Computed values

Crystal  Space group  lab value  Theory  R2SCAN gap with the coupling [eV]
Na3VO3S  R3c, rhombohedral  -  r²SCAN + SOC  3.37
CaAcReO6 (calcium actinium rhenium oxide)  P312, trigonal  -  r²SCAN + SOC  2.36
ScBe3As3 (scandium beryllium arsenide)  R-3, rhombohedral  -  r²SCAN + SOC  0.09
YAgF4 (yttrium silver fluoride)  Pnma, orthorhombic  -  r²SCAN + SOC  2.81
LiTl2SbSe4  I-4, tetragonal  -  r²SCAN + SOC  1.36
X2-Lu2SiO5  C2/c, monoclinic  optical gap 6.6 eV (8 K)  r²SCAN + SOC  4.90
LiSr2CuN2  P42/mnm  -  r²SCAN + SOC  0.54
Ca3AsP  P21/c, monoclinic  -  r²SCAN + SOC  1.28
CsNbOBr4  C2, monoclinic  -  r²SCAN + SOC  2.05
C26H38N6S2  P-1, triclinic  -  r²SCAN + SOC  3.68
monoclinic Cd(OH)2  -  Cd(OH)2 (P-3m1): band gap 4.45 eV (nanostructure, 40 nm, optical absorption)  r²SCAN + SOC  2.29
Bi(TeO3)F  Pca21, orthorhombic  -  r²SCAN + SOC  3.29
TiBrCl3  Pmn21  -  r²SCAN + SOC  3.10
C28H40N2  P-1, triclinic  -  r²SCAN + SOC  2.53
Cs8Br3Cl4F  C2/m, monoclinic  -  r²SCAN + SOC  5.07
Sr2CdP2 (strontium cadmium phosphide)  Cmc21, orthorhombic  -  r²SCAN + SOC  1.35
La4As2O4S5  P1, triclinic  -  r²SCAN + SOC  2.03
Ca2ScAlSe5 (calcium scandium aluminum selenide)  Cmc21, orthorhombic  -  r²SCAN + SOC  1.73
AgSbBr4  C2/c, monoclinic  -  r²SCAN + SOC  2.16
Rb2KTlF4 (rubidium potassium thallium fluoride)  P2/m, monoclinic  -  r²SCAN + SOC  4.24
Rb6OTe2  P-3m1, trigonal  -  r²SCAN + SOC  1.87
Bi3InO6 (bismuth indium oxide)  R-3, rhombohedral  -  r²SCAN + SOC  2.49
SrYb2SbBr3  P4/mmm, tetragonal  -  r²SCAN + SOC  0.00
BaSbS2F  P-1  -  r²SCAN + SOC  1.93